Mg₄SnSiO₈ (space group F-43m)
functional: rigid-ion Morse (force field)
remark: without LO-TO splitting
highest optical phonon frequency at Γ: 894 cm⁻¹

Al4P3As (space group Cm)
functional: GFN1-xTB (tight binding)
remark: without LO-TO splitting
highest optical phonon frequency at Γ: 395 cm⁻¹

NbWSe₄ (space group P-6m2), under biaxial strain of -2.4% in the (0001) plane
functional: GFN1-xTB (tight binding)
remark: without LO-TO splitting
highest optical phonon frequency at Γ: 305 cm⁻¹

cubic indium mononitride, uniaxial strain ε = -1.5% along [110]
functional: DFT-PBEsol
remark: without LO-TO splitting
highest optical phonon frequency at Γ: 461 cm⁻¹
measured: InN (F-43m): highest zone-centre phonon 457 cm⁻¹ (film, Raman scattering)

PbSrZrSnO₆ (space group F-43m)
functional: DFT-PBEsol
remark: without LO-TO splitting
highest optical phonon frequency at Γ: 821 cm⁻¹

AlB₂N₂P (space group P3m1)
functional: DFT-PBE
remark: without LO-TO splitting
highest optical phonon frequency at Γ: 958 cm⁻¹

GaAl₂As₃ (space group I-4m2), uniaxial strain ε = +1% along [001]
functional: GFN1-xTB (tight binding)
remark: without LO-TO splitting
highest optical phonon frequency at Γ: 353 cm⁻¹

wurtzite gallium mononitride (space group P6₃mc), (0001) plane strained biaxially by +3.6%, remaining dimensions unchanged
functional: Stillinger-Weber (force field)
remark: without LO-TO splitting
highest optical phonon frequency at Γ: 813 cm⁻¹
measured: unstrained GaN (P63mc): highest zone-centre phonon 692 cm⁻¹ (300 K, inelastic x-ray scattering)